Computed values

1. tetragonal Mn(dca)2 (P42/mnm), boron on the carbon site (B_C), x_B = 6.25%: HSEsol (remark: not the ground state) calculated max. energy gap near EF 3.154 eV, calculated energy separation between the highest filled and lowest empty states 3.154 eV, M_tot per cell 19 μ_B, maximum local spin moment 4.385 μ_B
2. orthorhombic HfTa3C4 (Cmmm), neutral carbon vacancy defect (Vac_C) (next to 1 Hf and 5 Ta), 32-atom host supercell: r²SCAN N(E) within ~0.4 eV of EF 0.265 states/eV per atom
3. trigonal Zr3S3Se2Te (P3m1), phosphorus on the selenium site (P_Se) (site 2 of 2), x_P = 7.14%: rVV10 N(E) within ~0.4 eV of EF 0.256 states/eV per atom
4. monoclinic Ca3YZr2N6 (C2/m), (010) surface plane, 15.1 Å thick film: r²SCAN E_vac − EF 3.86 eV
5. Sr2RhZn (R3m): MACE-MPA-0 (machine-learned potential) (remark: without LO-TO splitting) highest Γ-point phonon frequency 200 1/cm
6. tetragonal Ba2Nb5O9 (P4/mmm), gold on the niobium site (Au_Nb) (5-fold site), 1 of 10 replaced: r²SCAN a-axis lattice constant 4.246 Å, cell parameter along the c axis 12.19 Å, volume change per atom 2.743 %
7. Tl2PbHfSe4 (C2/c), neutral Pb-on-Tl antisite, 32-atom cell: optB88-vdW (remark: doubtful: the moment doesn't fit the electron count, so bands are partly filled on this k-mesh) M_tot per cell 0.653 μ_B, maximum local spin moment 0.258 μ_B
8. hexagonal NaFeH3 (P63/mmc), (11-20) surface plane, 10.0 Å thick film: TASK N(E) within ~0.2 eV of EF 0.263 states/eV per atom, spin polarisation near the Fermi level -62.46 %, maximum local spin moment 2.381 μ_B
9. monoclinic Y2Ag2Mg3 (C2/m): r²SCAN cell volume per atom 23.3 Å^3/atom
10. tetragonal Hf2Sn (I4/mmm), (001) surface plane, 4.8 Å thick film: r²SCAN E_surf 2.56 J/m²
11. rhombohedral Na3LaCl6 (R-3), (10-10) surface plane, 8.1 Å thick film: GGA-PBEsol calculated bandgap energy 3.86 eV
12. Co3Cu2Al8 (Cmmm), (110) surface, 13.1 Å film: HSE N(E) within ~0.2 eV of EF 0.308 states/eV per atom
13. NaCl-type cerium monoantimonide: LDA (VWN) calculated bandgap energy 0.00 eV [observed: band gap = 0 eV (a metal, no gap)]
14. monoclinic Y4SnSbSeS (P2/m): GGA-PBEsol longitudinal wave velocity of the polycrystalline aggregate 4.655 km/s, polycrystalline transverse sound velocity 2.644 km/s, Debye temperature derived from elastic moduli 298.4 K
15. orthorhombic copper metagermanate (Pmma): GGA-PBEsol (remark: not the ground state; doubtful: the pseudopotential, basis or grid may have caused an error) calculated max. energy gap near EF 1.151 eV, calculated energy separation between the highest filled and lowest empty states 1.151 eV [observed: band gap = 3.5 eV (orthorhombic chain germanate, optical absorption)]
16. cubic Y2AuZn (Fm-3m), (110) surface plane, 10.0 Å thick film: HSE (remark: doubtful: it includes the strain energy of another functional's geometry) E_surf 1.06 J/m²
17. rhombohedral CdZn4Se4Te (R3m), (11-20) surface plane, 6.1 Å thick film: SOGGA E_vac − E_CBM 3.79 eV
18. rhombohedral Mn4CrSe8 (R-3m), neutral native selenium interstitial (Se_i), 26-atom host supercell: GGA-PBEsol largest displacement of a host atom 0.284 Å
19. monoclinic Mg6SSe5 (C2/m), (010) surface plane, 17.2 Å thick film: SCAN ionisation energy 5.18 eV
20. Fe5Ga (Cmmm), (100) surface, 3.9 Å film: r²SCAN E_surf 2.19 J/m²
21. monoclinic InGa5Se5S (Cm): DFT-LDA CBM effective mass 0.11 m₀
22. hexagonal Sc3Ga4Ge2 (P-62m): r²SCAN+SOC N(E) within ~0.2 eV of EF 0.392 states/eV per atom
23. HfPdSb (P-62m): LAK calculated bandgap energy 0.00 eV
24. orthorhombic perovskite zinc metagermanate: B3LYP calculated max. energy gap near EF 4.235 eV, calculated energy separation between the highest filled and lowest empty states 4.235 eV
25. HgHfTiAg (Cmm2): MACE-MPA-0 (machine-learned potential) cell volume per atom 19.7 Å^3/atom
26. TiVO4, (010)-oriented slab, film thickness ca. 8 Å, Miller indices {100} in the underlying tetragonal lattice, Se substitution at the outermost O positions: r²SCAN ionisation energy 5.22 eV
27. NbMoRuC (P-6m2): HSE N(E) within ~0.2 eV of EF 0.482 states/eV per atom
28. BaRhPdSb2, (100)-oriented slab, film thickness ~9 Å, plane indexed on the ordered lattice, Ni replacing the outermost Rh atoms: mBEEF (remark: doubtful) N(E) within ~0.2 eV of EF 0.555 states/eV per atom
29. trigonal In2Sn7 (P-31m), (10-10) surface plane, 14.8 Å thick film: HSE calculated bandgap energy 0.00 eV
30. 1T-niobium(IV) sulfide, selenium on the sulfur site (Se_S), 1 of 18 replaced: r²SCAN+D3(BJ) substitution energy 0.46 eV
31. hexagonal NaGeSb (P63mc), (10-10) surface plane, 7.0 Å thick film: r²SCAN (remark: doubtful: it includes the strain energy of another functional's geometry) E_surf 0.64 J/m²
32. Ba2BiSbO6 (C2/m), Hf substituting for Bi, 1 in 4: r²SCAN (remark: doubtful) substitution energy -5.68 eV